| Crystal | Space group | Case | Method | Remark | Result | measured |
|---|---|---|---|---|---|---|
| Te | R-3 | at 1.5 GPa | LC-ωPBE | - | calculated smallest direct gap 5.068 eV | Te (hexagonal, P3121) at ambient pressure: band gap 0.32 eV (electrical conductivity) |
| TlGaF6 | R-3 | +1.5% biaxial strain in the (0001) plane | r2SCAN | - | volume 13.5 Å³ per atom | - |
| Y2CuAgO4 | P-6m2 | - | GW (G₀W₀@PBE) | - | calculated smallest direct gap 3.586 eV | - |
| HfZr₂TiO₈ | C222 | (010) biaxial strain, ε∥ = +3%, ε⊥ = 0 | HSE06 | - | calculated band gap 4.25 eV | - |
| Ta2Zr2S6TeSe | Cm | - | PET-OMAD-S (machine-learned potential) | - | lowest optical phonon at the zone centre (negative if imaginary) 78.03 cm⁻¹ | - |
| NbO₂ | Pa-3 | - | HSE06 | doubtful: it includes the strain energy of another functional's geometry | formation energy -2.39 eV per atom | NbO2 (I41/a): formation enthalpy -796 kJ/mol (298 K, thermochemical tables) |
| W2CoPt2Ni | P4mm | - | PBEsol | - | bulk modulus 281 GPa | - |
| Nb₂Sn₃S₃Se₇ | P3m1 | - | rev-vdW-DF2 | - | calculated band gap 0.00 eV | - |
| cinnabar-type HgSe | - | +1.2% shear deformation between [11-20] and [1-100] | HSE06+D3(BJ) | - | calculated band gap 1.44 eV | unstrained HgSe (F-43m): band gap 0.0 eV (zero-gap material) |
| NaHg | Pmma | optimized at 4 GPa from a Cmcm starting geometry | PBEsol | - | volume 21.3 Å³ per atom | NaHg (Cmcm) at ambient pressure: volume 25.26 Å³/atom (diffraction) |
| Ag₂GeS₃ | Cmc2₁ | - | evGW0@r²SCAN | - | calculated band gap 1.82 eV | band gap 1.98 eV (optical absorption edge) |
| MgPb₃Se₂Te₂ | R3m | (10-10) biaxial strain, ε∥ = -3%, ε⊥ = 0 | r2SCAN | - | hole mass (harmonic mean over directions) 0.146 m_e; energy relative to the unstrained cell 20.32 meV/atom; mean in-plane stress, positive in tension -3.889 GPa | - |